niobium tungsten vanadium carbide Nb2W2VC5 (P3m1, No. 156)
functional: DFT (PBEsol)
remark: without LO-TO splitting
top optical phonon: 732 cm⁻¹

Ti-Pt-Au-Li compound TiPtAuLi (I-4m2, No. 119), at the lattice parameters of TiPtAuCu
functional: DFT (r2SCAN)
remark: without LO-TO splitting
top optical phonon: 447 cm⁻¹

D03 Cu3Al, under biaxial strain of +2% in the (111) plane, other dimensions fixed
functional: PET-OMat-S (machine-learned potential)
remark: without LO-TO splitting
top optical phonon: 280 cm⁻¹

Cr-Mo-Ni compound CrMoNi8 (P4/m, No. 83)
functional: DFT (r2SCAN)
remark: without LO-TO splitting
top optical phonon: 280 cm⁻¹

Sr2AgO2I (R-3m, No. 166), at the lattice parameters of Sr2AgO2Br
functional: PET-MAD-S 1.6 (machine-learned potential)
remark: without LO-TO splitting
top optical phonon: 571 cm⁻¹

GdVO4 (P2/c), on the lattice of GdTaO4
functional: CHGNet 0.3.0 (machine-learned potential)
remark: without LO-TO splitting
top optical phonon: 790 cm⁻¹
experimental value: unstrained GdVO4 (I41/a): highest zone-centre phonon 830 cm⁻¹ (Raman)

Ag2BiGaSe4 (I-4), on the lattice of Ag2InGaSe4
functional: DFT (PBEsol)
remark: without LO-TO splitting
top optical phonon: 250 cm⁻¹

hafnium tungsten oxide Hf3WO8 (Immm, No. 71)
functional: DFT (PBEsol)
remark: without LO-TO splitting
top optical phonon: 759 cm⁻¹